Computed values

* CdP4 (space group P2_1/c), +2.25% uniaxial strain along [001]: SevenNet-0 (machine-learned potential) V/N 21 Å³/atom; vs experiment: unstrained CdP4 (P21/c): volume 20.67 Å³/atom (diffraction)